MACE-MPA-0 (machine-learned potential) run on AgCuCaSr3Sb2 (Pm, monoclinic), 2 + 2 superlattice finished: average volume per atom = 30.0 Å³ per atom
r²SCAN run on Hf2Ta2WRu (Pmm2), 2 + 2 superlattice finished: average volume per atom = 17.8 Å³ per atom
r²SCAN run on fluorite-type Al2Au finished: average volume per atom = 18.1 Å³ per atom [lab value: volume 18.00 Å³/atom (diffraction)]
SevenNet-0 (machine-learned potential) run on Co2Ir4FeMn (Pmmm, orthorhombic), 1 + 1 superlattice finished: average volume per atom = 12.7 Å³ per atom
GGA-PBEsol run on rutile GeO2 (P42/mnm) finished: average volume per atom = 9.4 Å³ per atom [lab value: volume 9.20 Å³/atom (diffraction)]
SevenNet-l3i5 (machine-learned potential) run on GaMnLa (P4/nmm, tetragonal) finished: average volume per atom = 22.8 Å³ per atom
r²SCAN run on AgLi4 (I4/m, tetragonal) (remark: doubtful) finished: average volume per atom = 16.9 Å³ per atom
GGA-PBEsol run on PbInNi4La2 (Pmm2, orthorhombic), 1 + 1 superlattice finished: average volume per atom = 19.2 Å³ per atom
r²SCAN run on BaTiO3 (Amm2) finished: average volume per atom = 13.0 Å³ per atom [lab value: volume 12.87 Å³/atom (diffraction)]
r2SCAN+rVV10 run on BaSrNi2Zn2Si4 (C222) finished: average volume per atom = 18.0 Å³ per atom
GGA-PBEsol run on Al4IrCu (P4/mmm, tetragonal), 1 + 1 superlattice finished: average volume per atom = 16.4 Å³ per atom
BLYP+D3(BJ) run on Ca2ZnCdP2 (Cm), 1 + 1 superlattice finished: average volume per atom = 21.8 Å³ per atom
r2SCAN+SOC run on W2B (I4/mcm) finished: average volume per atom = 12.3 Å³ per atom [lab value: volume 12.26 Å³/atom (diffraction)]
GGA-PBEsol run on Pd2CaGeSi (P4/nmm, tetragonal) finished: average volume per atom = 17.8 Å³ per atom
PET-MAD-S 1.6 (machine-learned potential) run on GeScBiS2Te2 (Imm2, orthorhombic), 3 + 3 superlattice finished: average volume per atom = 27.9 Å³ per atom
PET-OMAD-S (machine-learned potential) run on SnInAu2 (P-6m2, hexagonal), 1 + 1 superlattice finished: average volume per atom = 22.1 Å³ per atom